r2SCAN+rVV10 run on BaCrO4 (I4_1/a, tetragonal) finished: average volume per atom = 15.4 Å3/atom [experiment: BaCrO4 (Pnma): volume = 15.38 Å³/atom (diffraction)]
r2SCANh run on Y8Sc18SnN27 (P-3m1) finished: average volume per atom = 12.3 Å3/atom
r2SCAN+rVV10 run on GaSn2Bi (R3m, rhombohedral) finished: average volume per atom = 33.3 Å3/atom
HSE06+D3 run on Bi2Sn3Te6 (R-3m) finished: average volume per atom = 31.2 Å3/atom
r2SCAN run on SrCaMgTeO6 (Pc, monoclinic) finished: average volume per atom = 12.1 Å3/atom
r2SCAN run on MgPt (P4/mmm) finished: average volume per atom = 15.4 Å3/atom
r2SCAN run on BaCa(O2)2 (P-1) finished: average volume per atom = 15.1 Å3/atom
r2SCAN+rVV10 run on Sr2Mg5Ag5 (Pmmm, orthorhombic) finished: average volume per atom = 23.1 Å3/atom
vdW-DF-cx run on Hf8SnTe7Se32 (C2/m, monoclinic) finished: average volume per atom = 25.9 Å3/atom
HSE06+D3 run on MgHg2CdTe4 (I-42m, tetragonal) finished: average volume per atom = 33.1 Å3/atom
r2SCAN run on CdBeSi2N4 (I-4, tetragonal) finished: average volume per atom = 10.1 Å3/atom
r2SCAN+rVV10 run on CoP3 (Im-3) finished: average volume per atom = 14.1 Å3/atom [experiment: volume = 14.33 Å³/atom (diffraction)]
r2SCAN+rVV10 run on Ca3Cu6Sn5 (Immm, orthorhombic) finished: average volume per atom = 19.5 Å3/atom
r2SCAN+rVV10 run on Cs2KSb2Cl9 (P-3m1, trigonal) finished: average volume per atom = 31.5 Å3/atom
r2SCAN run on Ni3IrSi4 (P2_1/m, monoclinic) finished: average volume per atom = 12.6 Å3/atom
r2SCAN run on Mn3Co3Ga2 (R3m, rhombohedral) finished: average volume per atom = 12.1 Å3/atom
HSE06 run on Ba2BiInSe5 (Cmc2_1, orthorhombic) finished: average volume per atom = 30.9 Å3/atom [experiment: volume = 30.29 Å³/atom (293 K, diffraction)]
r2SCANh run on Lu8Bi7VO32 (C2, monoclinic) finished: average volume per atom = 12.4 Å3/atom
r2SCANh run on AgGaSeS (Cc, monoclinic) finished: average volume per atom = 23.1 Å3/atom
r2SCAN+rVV10 run on α-SrAl2O4 finished: average volume per atom = 13.5 Å3/atom [experiment: volume = 13.71 Å³/atom (diffraction)]
HSE06+D3 run on chalcopyrite-type ZnSnP2 finished: average volume per atom = 21.9 Å3/atom
r2SCAN run on ScMnPt2 (P4/mmm, tetragonal) finished: average volume per atom = 15.9 Å3/atom
r2SCAN run on BaCa7Ta12O38 (R3, rhombohedral) finished: average volume per atom = 14.0 Å3/atom
r2SCAN run on Li2CaSiO4 (I-42m, tetragonal) finished: average volume per atom = 10.2 Å3/atom [experiment: volume = 10.33 Å³/atom (diffraction)]
HSEsol run on YInTe2 (R-3m, rhombohedral) finished: average volume per atom = 32.7 Å3/atom
r2SCAN+rVV10 run on Cd2Zn3S5 (C2, monoclinic) finished: average volume per atom = 21.4 Å3/atom
r2SCAN run on Ru2Be2Ga (I4/mmm, tetragonal) finished: average volume per atom = 11.4 Å3/atom
r2SCAN run on BaYCuS3 (Cmcm, orthorhombic) finished: average volume per atom = 23.1 Å3/atom
r2SCAN run on AsIO5 (Cc, monoclinic) finished: average volume per atom = 15.2 Å3/atom
r2SCAN run on beta-Al2TiO5 (Cmcm, orthorhombic) finished: average volume per atom = 10.2 Å3/atom
r2SCAN+rVV10 run on Nb3WMo (I4mm, tetragonal) finished: average volume per atom = 16.9 Å3/atom
r2SCAN+rVV10 run on MnPt2Se6 (C2/m, monoclinic) finished: average volume per atom = 21.1 Å3/atom